DFT results

HISS gives the (11-20) surface of Sr2CN2F2 in P-3m1 (10.0 Å film) an ionization potential (IP) of 5.04 eV.
MS-PBEl gives the (100) face of Ge1 Se1 in Imm2 (11.3 Å film) an ionization potential (IP) of 5.11 eV. In experiments on Ge1 Se1 (orthorhombic layered, Pnma), the ionisation energy is 5.12 eV ((100) face, UPS).
HSEsol gives a free-standing 2D crystal of Hf1 Se1 Te1 in P21/m (2 layers) (remark: doubtful: this k-mesh is coarse for a metal) an ionization potential (IP) of 5.23 eV.
TASK predicts that the (11-20) face of Mg1 Pb3 S5 Sn1 in R3m (6.1 Å film) has an ionization potential (IP) of 4.21 eV.
r2SCAN+rVV10 predicts that the (001) face of orthorhombic KCN in Pmmn (5.3 Å film) has an ionization potential (IP) of 6.64 eV.
DFT-PBEsol gives the (11-20) face of Be1 Mg1 Te3 Zn1 in P3m1 (10.6 Å film) an ionization potential (IP) of 5.39 eV.
DFT-HSE06 predicts that a free-standing 2D crystal of F1 Li1 O3 S1 in C2/m (1 layer) has an ionization potential (IP) of 9.42 eV.
DFT-PBEsol predicts that the (111) face of Cr1 H6 Sc2 in Fm-3m (15.0 Å film) has an ionization potential (IP) of 3.06 eV.
HISS+SOC predicts that the (010) face of ordered LaP0.8As0.2 in Immm (12.0 Å film) (remark: doubtful: this k-mesh is coarse for a metal) has an ionization potential (IP) of 4.00 eV.
DFT-r2SCAN predicts that the (001) surface of TiSe2 in Fd-3m (5.0 Å film) has an ionization potential (IP) of 5.80 eV.
r2SCAN+rVV10 predicts that the (010) face of Mg2 N3 Ta1 in C2/m (13.9 Å film) has an ionization potential (IP) of 4.72 eV.
r2SCAN+D3(BJ) gives a sheet of α-ZrI2 in P21/m (2 layers) an ionization potential (IP) of 4.18 eV.
DFT-r2SCAN gives the (001) surface of Sn2Se3 in Pnma (21.4 Å film) an ionization potential (IP) of 5.31 eV.
PBEsol+D3 gives the (110) face of ordered MgS0.5Se0.5 in I-42d (6.1 Å film) an ionization potential (IP) of 5.80 eV.
HSE06+D3(BJ) predicts that a free-standing 2D crystal of Br2 Nb1 O1 in P-1 (2 layers) has an ionization potential (IP) of 6.41 eV.
DFT-HSE06 predicts that a free-standing 2D crystal of Pt2 Se6 Sn1 has an ionization potential (IP) of 6.31 eV.
DFT (LDA) gives the (010) face of F6 Sr1 Te1 in C2/m (9.5 Å film) an ionization potential (IP) of 6.50 eV.
DFT-r2SCAN gives the (100) face of Bi1 Br1 Mg1 S2 in C2/m (6.3 Å film) an ionization potential (IP) of 5.50 eV.
DFT (LDA) predicts that the (110) face of Ge1 O6 Ti2 in C2/c (7.7 Å film) has an ionization potential (IP) of 8.28 eV.
r2SCAN+SOC predicts that the (010) face of Ba1 P1 Zn1 in C2/m (12.5 Å film) has an ionization potential (IP) of 2.67 eV.
DFT (LDA) gives the (001) surface of CaBiO2Cl in P21/m (14.9 Å film) an ionization potential (IP) of 5.24 eV.
DFT-r2SCAN predicts that the (010) face of Al1 As2 In2 Sb1 in Cm (6.5 Å film) has an ionization potential (IP) of 5.13 eV.
DFT-HSE06 gives the (100) face of Pb1 S5 Sr4 in I4/mmm (8.4 Å film) an ionization potential (IP) of 4.89 eV.
DFT (LDA) gives the (010) face of Ba1 I4 in P-1 (15.7 Å film) an ionization potential (IP) of 6.01 eV.
DFT-r2SCAN predicts that the Ti_{Hf} (q = 0) defect in a sheet of Hf1 S6 Sn1 Ti1 (36-atom cell) (remark: doubtful) has an ionization potential (IP) of 6.69 eV.
r2SCAN+D3(BJ) predicts that a sheet of HfS2 in R-3m (1 layer) has an ionization potential (IP) of 6.71 eV.
r2SCAN+SOC gives the (10-11) face of O1 Sr1 in P63/mmc (14.9 Å film) an ionization potential (IP) of 4.58 eV.
BLYP gives the (10-10) surface of Rb2NaP in P63/mmc (9.1 Å film) an ionization potential (IP) of 1.13 eV.
DFT-r2SCAN predicts that the (100) surface of RbAgHgTe2 in C2/m (13.7 Å film) has an ionization potential (IP) of 4.09 eV.
OFR2 predicts that the (11-20) surface of Ga2Al2BAs5 in R3m (7.8 Å film) has an ionization potential (IP) of 5.17 eV.
WC predicts that a (100) film of MgZn3O4 (about 11 Å thick, with Sn for the outermost Zn) has an ionization potential (IP) of 4.39 eV.
DFT-r2SCAN predicts that the (11-20) surface of HgSnS in P3m1 (3.9 Å film) has an ionization potential (IP) of 5.29 eV.